First-principles data

Crystal  Symmetry  System  experimental value  Theory  Remark  Result
rocksalt titanium carbide  -  -  -  HSE06 hybrid DFT  -  density of states within about 0.2 eV of the Fermi level 0.096 states/eV per atom
Pt$_2$MnMg  Pmmm  pressurized to 4.5 GPa  -  HSE12  -  volume 15.0 Å³/atom
TiNiGe  Pnma  +1% uniaxial strain along [010]  -  r2SCAN meta-GGA  -  calculated band gap 0.00 eV
HgPb$_5$Se$_3$Te$_3$  P3m1  -  -  revTPSS  -  hole mass (harmonic mean over directions) 0.349 m_e
Sb  I4/mmm  -  Sb (R-3m): volume = 29.96 Å³/atom (4 K, diffraction)  HSE06 hybrid DFT  -  volume 27.1 Å³/atom
AlZn$_2$Ba$_2$  Immm  with the lattice vectors of Sr$_2$Zn$_2$Al  -  HSE06 hybrid DFT  -  lowest optical phonon at the zone centre (negative if imaginary) 63.72 cm⁻¹
BiLi$_2$Rb$_4$Sb  Amm2  uniaxially strained by +1.5% along [001]  -  rev-vdW-DF2  -  volume 41.4 Å³/atom
PtS  P42/m  -  PtS (P42/mmc): band gap = 0.64 eV (thermal gap)  TPSSh  -  calculated band gap 0.97 eV
RhFeBaP$_2$  I$\bar{4}$m2  uniaxially strained by +1% along [001]  -  r²SCAN+rVV10  -  volume 18.8 Å³/atom
Zn$_2$YGe$_2$  P$\bar{3}$m1  -  -  MACE-MPA-0 (machine-learned potential)  -  volume 20.9 Å³/atom
Cu$_5$Fe$_4$  I4/mmm  -  -  HSE06 hybrid DFT  doubtful: it relaxed to a cell whose proportions differ from the given one's by over 8%  calculated band gap 0.00 eV
Pd$_2$BaSb  R$\bar{3}$m  -  -  PET-OMAD-S (machine-learned potential)  -  lowest optical phonon at the zone centre (negative if imaginary) 61.66 cm⁻¹
RbCaCO3F  P-6m2  -  RbCaCO3F (P-62m): volume = 15.51 Å³/atom (293 K, diffraction)  GGA-PBEsol  -  volume 14.8 Å³/atom
AlLaSi  I4$_1$md  -  -  GGA-PBEsol  -  bulk modulus 85 GPa
HfCuNiAl  F-43m  -  -  r2SCAN meta-GGA  -  density 9.603 g/cm³; mean distance to the nearest neighbour 2.640 Å; lattice constant a 6.097 Å; mean distance from the Cu site to its 8 nearest neighbours 2.640 Å
ZnSe (zinc selenide)  P4$_2$/mnm  -  ZnSe (F-43m): electronic permittivity = 5.9, refractive index = 2.44 (at 2000 nm, 298 K)  r2SCAN meta-GGA  -  mean electronic relative permittivity 6.028; long-wavelength refractive index (mean over directions) 2.455; birefringence (extraordinary less ordinary index) 0.008